First-principles data

GFN1-xTB (tight binding) run on GaAs [No. 166] finished: cell volume per atom = 25.5 Å³/atom; vs lab value: GaAs (F-43m): volume = 22.59 Å³/atom (diffraction)
PET-MAD-S 1.6 (machine-learned potential) run on Al₄As₃Sb [No. 25], (100) biaxial strain, ε = -0.8% finished: cell volume per atom = 24.2 Å³/atom
rigid-ion Morse (force field) run on SiGe₃O₈ [No. 71], (001) biaxial strain, ε = -3% finished: cell volume per atom = 8.8 Å³/atom
PBE run on TaTe₄ [No. 124] finished: cell volume per atom = 31.1 Å³/atom; vs lab value: TaTe4 (P4cc): volume = 28.89 Å³/atom (diffraction)
PET-MAD-S 1.6 (machine-learned potential) run on W3Mo2 [C2/m] finished: cell volume per atom = 15.9 Å³/atom
PBE run on ScInO3 [R3c] finished: cell volume per atom = 12.6 Å³/atom
LDA run on GaInN₂ [No. 31], ordered Pm structure with 50% unlike-atom pairs finished: cell volume per atom = 13.0 Å³/atom
PBEsol run on hexagonal Na₃P [No. 194] finished: cell volume per atom = 23.0 Å³/atom; vs lab value: volume = 23.32 Å³/atom (165 K, diffraction)